{"formula": "B20 FeSi", "case": "uniaxially strained by +2.4% along [001]", "xc": "r2SCAN", "cell volume per atom [A^3/atom]": 10.8}
{"formula": "hexagonal Pb2KAsF2", "sg": "P-6m2, No. 187", "case": "at 2 gigapascals", "xc": "PET-OMat-S (machine-learned potential)", "cell volume per atom [A^3/atom]": 23.2}
{"formula": "trigonal VZrHf2Te8", "sg": "P-3m1, No. 164", "xc": "PBE+D3(BJ)", "cell volume per atom [A^3/atom]": 27.2}
{"formula": "hexagonal PbSi4C7", "sg": "P-6, No. 174", "case": "at 3 gigapascals", "xc": "LDA", "cell volume per atom [A^3/atom]": 12.4}
{"formula": "lacunar spinel AlMo4S8", "sg": "F-43m, No. 216", "xc": "PBEsol", "cell volume per atom [A^3/atom]": 17.3, "lab value": "volume 17.65 Å³/atom (diffraction)"}
{"formula": "alpha-quartz SiO2", "sg": "P3221, No. 154", "case": "uniaxially strained by +1% along [1-100]", "xc": "rigid-ion Morse (force field)", "cell volume per atom [A^3/atom]": 12.8, "lab value": "unstrained SiO2 (P3221): volume 12.56 Å³/atom (diffraction)"}
{"formula": "monoclinic ordered GeS0.5Te0.5", "sg": "Pm, No. 6", "xc": "PBE", "cell volume per atom [A^3/atom]": 26.5}
{"formula": "trigonal Fe5CuSe6", "sg": "P-3m1, No. 164", "case": "uniaxially strained by -2% along [11-20]", "xc": "SevenNet-l3i5 (machine-learned potential)", "cell volume per atom [A^3/atom]": 16.1}
{"formula": "trigonal TiO2", "sg": "P3221, No. 154", "xc": "PET-OMat-S (machine-learned potential)", "cell volume per atom [A^3/atom]": 20.2, "lab value": "TiO2 (P42/mnm): volume 10.38 Å³/atom (diffraction)"}
{"formula": "orthorhombic Al2Ru", "sg": "Fddd, No. 70", "xc": "PBEsol", "cell volume per atom [A^3/atom]": 13.7}
{"formula": "InGaSeTe", "sg": "P-3m1", "case": "-1% biaxial strain in the (0001) plane", "xc": "optB88-vdW", "cell volume per atom [A^3/atom]": 31.1}
{"formula": "trigonal AlGaIn2N4", "sg": "P3m1, No. 156", "case": "+0.5% (0001) biaxial strain", "xc": "PBEsol", "cell volume per atom [A^3/atom]": 13.2}
{"formula": "rhombohedral Sb2SeTe2", "sg": "R3m, No. 160", "case": "uniaxially strained by +0.5% along [1-100]", "xc": "PET-MAD-S 1.6+D3(BJ) (machine-learned potential)", "cell volume per atom [A^3/atom]": 30.7, "lab value": "unstrained Sb2SeTe2 (R-3m): volume 30.32 Å³/atom (302 K, diffraction)"}
{"formula": "hexagonal Fe6TiGe6", "sg": "P6/mmm, No. 191", "xc": "MACE-MPA-0 (machine-learned potential)", "cell volume per atom [A^3/atom]": 13.5, "lab value": "volume 13.37 Å³/atom (diffraction)"}
{"formula": "rock-salt ZrN", "case": "+0.8% (001) biaxial strain", "xc": "PBEsol", "cell volume per atom [A^3/atom]": 11.9, "lab value": "unstrained ZrN (Fm-3m): volume 11.99 Å³/atom (diffraction)"}
{"formula": "3R-MoSe2", "case": "-0.75% (0001) biaxial strain", "xc": "GFN1-xTB (tight binding)", "remark": "doubtful: it relaxed to a cell whose proportions differ from the given one's by over 8%", "cell volume per atom [A^3/atom]": 19.9}
{"formula": "Ti3Cr3S", "sg": "Cm", "case": "+0.8% biaxial strain in the (010) plane", "xc": "LDA", "cell volume per atom [A^3/atom]": 13.3}
{"formula": "orthorhombic Zr2SnSiO8", "sg": "Cmm2, No. 35", "xc": "SevenNet-0+D3(BJ) (machine-learned potential)", "cell volume per atom [A^3/atom]": 11.5}
{"formula": "gamma-Li3AsO4", "sg": "Pnma", "case": "-0.75% biaxial strain in the (001) plane", "xc": "SevenNet-0+D3(BJ) (machine-learned potential)", "cell volume per atom [A^3/atom]": 10.7}
{"formula": "tetragonal NbHf2SiO8", "sg": "P-4m2, No. 115", "case": "at 1.5 gigapascals", "xc": "PBE", "cell volume per atom [A^3/atom]": 10.7}
{"formula": "orthorhombic ordered Zr0.5Ti0.5Si", "sg": "Pmmm, No. 47", "case": "at 8 gigapascals", "xc": "PBEsol", "cell volume per atom [A^3/atom]": 15.0}
{"formula": "monoclinic AlGa2In3P6", "sg": "Cm, No. 8", "xc": "r2SCAN", "cell volume per atom [A^3/atom]": 22.9}
{"formula": "TaWMo2N4", "sg": "Pmm2", "xc": "PET-OMAD-S (machine-learned potential)", "cell volume per atom [A^3/atom]": 10.1}
{"formula": "monoclinic Pb3Se2Te", "sg": "C2/c, No. 15", "xc": "MACE-MPA-0 (machine-learned potential)", "cell volume per atom [A^3/atom]": 32.0}